Calculated properties

Calculations on B2PAs (P-4m2) (at 4 GPa) with GFN1-xTB (tight binding) yield a volume of 12.2 Å³ per atom.

With HSE06 hybrid DFT, we obtain for Rb2AgZrOF5 (I4mm) (on the lattice of Rb2NaZrOF5) a computed smallest direct gap of 5.110 eV.

In experiments on ZnTe (P63mc), the volume is 27.59 Å³/atom (diffraction). With GGA-PBEsol, we obtain for wurtzite zinc telluride a volume of 27.9 Å³ per atom.

In experiments on HfSi (Pnma), the formation enthalpy is -34 kcal/mol (298 K, listed as formation energy). Calculations on hafnium monosilicide (Cmcm) with DFT-LDA yield a formation energy of -0.90 eV per atom.

With GGA-PBEsol, we obtain for GaAl3N3As (Cm) (at 2 GPa) a volume of 13.1 Å³ per atom.

Experimentally, unstrained Ag (Fm-3m) has an electron–phonon coupling constant of 0.1 (empirical, from tunnelling, Tc and specific heat). Calculations on silver (+1.5% biaxial strain in (110), no Poisson relaxation) with r2SCAN meta-GGA yield an electron-phonon coupling constant λ of 0.162 and an electrons' mean free path at 300 K of 43.23 nm.

Calculations on LuRuSn (P4/nmm) with rev-vdW-DF2 yield a volume of 22.1 Å³ per atom.

With DFT-LDA, we obtain for CsSnH (Ama2) ([010]–[100] shear strain: +2.25%) an energy relative to the unstrained cell of 0.125 meV/atom and a shear stress of 0.059 GPa.

With HSE06 hybrid DFT, we obtain for ordered Ga0.2Al0.8P0.2As0.8 (Imm2) (P = 3 GPa) a computed band gap of 2.04 eV.

Calculations on TiCoCu (Cmcm) with GGA-PBEsol yield a density of states within about 0.2 eV of the Fermi level of 0.430 states/eV per atom, a shear modulus (Hill average) of 64.56 GPa, a Young's modulus (Hill average) of 173.4 GPa, a Poisson's ratio (Hill average) of 0.343, a longitudinal speed of sound in a polycrystal of 5.909 km/s and a transverse speed of sound in a polycrystal of 2.887 km/s.

Calculations on SrAu3 (R-3m) with PET-OMat-S (machine-learned potential) yield a shear modulus (Hill average) of 15.76 GPa, a Young's modulus (Hill average) of 43.21 GPa, an elastic constant C11 of 113.4 GPa, an elastic constant C12 of 70.66 GPa, an elastic constant C13 of 28.82 GPa and an elastic constant C33 of 62.43 GPa.

With r2SCAN meta-GGA, we obtain for BaCu2Ni (R3m) (using the BaIr2Ni cell parameters) a density of states within about 0.2 eV of the Fermi level of 0.567 states/eV per atom, a mean Fermi velocity of 4.884 10⁵ m/s, a Drude plasma energy (mean over directions) of 4.553 eV, a Drude plasma energy (in the basal plane) of 5.235 eV, a Drude plasma energy (along c) of 2.720 eV and a resistivity times mean free path, ρλ (mean over directions) of 14.02 10⁻¹⁶ Ω m².

With vdW-DF-cx, we obtain for HfPdGeSi (Pmn21) (remark: doubtful: it includes the strain energy of another functional's geometry) a formation energy of -0.45 eV per atom.

Calculations on Y6Ge3Se2S (C2/m) ((001) in-plane biaxial strain of +0.75%) with HSE06 hybrid DFT yield a computed band gap of 0.00 eV.

With r2SCAN+rVV10, we obtain for HfNi5Al4 (P4/mmm) a density of states within about 0.2 eV of the Fermi level of 0.573 states/eV per atom.

Calculations on Cs5H3F2 (C2/m) ((001) in-plane biaxial strain of +1.2%) with DFT-LDA yield an energy relative to the unstrained cell of 0.910 meV/atom and a mean in-plane stress, positive in tension of 0.457 GPa.

With GGA-PBEsol, we obtain for Pb2ZnS3 (C2/m) a shear modulus (Hill average) of 20.00 GPa, a Young's modulus (Hill average) of 52.75 GPa, a Poisson's ratio (Hill average) of 0.319, a longitudinal speed of sound in a polycrystal of 3.268 km/s and a transverse speed of sound in a polycrystal of 1.686 km/s.

With r2SCAN meta-GGA, we obtain for LaCu2Zn2 (I4/mmm) (+3% biaxial strain in (110), no Poisson relaxation) a density of states within about 0.2 eV of the Fermi level of 0.652 states/eV per atom, an energy relative to the unstrained cell of 16.06 meV/atom and a mean in-plane stress, positive in tension of 4.395 GPa.

Calculations on ordered LaIn0.5Al0.5 (Fm-3m) with GGA-PBEsol yield a density of states within about 0.2 eV of the Fermi level of 0.520 states/eV per atom, a mean Fermi velocity of 3.748 10⁵ m/s, a shear modulus (Hill average) of 25.16 GPa, a Young's modulus (Hill average) of 65.45 GPa, an elastic constant C11 of 68.34 GPa and an elastic constant C12 of 47.87 GPa.

Calculations on CaAg5Mg (I-4m2) with LAK yield a formation energy of -0.12 eV per atom.

Calculations on Y2S2BrI (Pmm2) with r2SCAN0 yield a computed band gap of 4.64 eV.

Calculations on ZrRhPtAu (Pmmm) with PET-OMAD-S (machine-learned potential) yield a formation energy of -0.82 eV per atom.

With r2SCAN+SOC, we obtain for K4Ca4Bi3As (I4mm) (remark: doubtful: it includes the strain energy of another functional's geometry) a formation energy of -0.90 eV per atom.

Calculations on Cd6SeS5 (P-62m) with HSE06 hybrid DFT yield a formation energy of -0.60 eV per atom.

With GGA-PBEsol, we obtain for Ba3GaO4F (I4/mcm) a static dielectric constant of 25.9.

With DD-RSH-CAM, we obtain for Ag2GaBSSe3 (P1) a computed smallest direct gap of 2.512 eV.

With rVV10, we obtain for ScInSb2S6 (R3m) ((0001) in-plane biaxial strain of +1.5%) a lowest optical phonon at the zone centre (negative if imaginary) of -30.09 cm⁻¹.

With rVV10, we obtain for Y2H2ClI3 (P3m1) an electron effective mass of 0.97 electron masses.

Calculations on Na2AgAuSe2 (P-6m2) with TM yield a density of states within about 0.2 eV of the Fermi level of 0.038 states/eV per atom.

With WC, we obtain for ordered Mg0.5Zn0.5GeAs2 (I-4) a volume of 23.6 Å³ per atom.

Experimentally, BiNbO4 (P-1) has a volume of 13.55 Å³/atom (diffraction). Calculations on bismuth niobate (P2/c) with MACE-MPA-0 (machine-learned potential) yield a volume of 13.6 Å³ per atom.

With r2SCAN meta-GGA, we obtain for Ti2Au (I4/mmm) a volume of 17.0 Å³ per atom.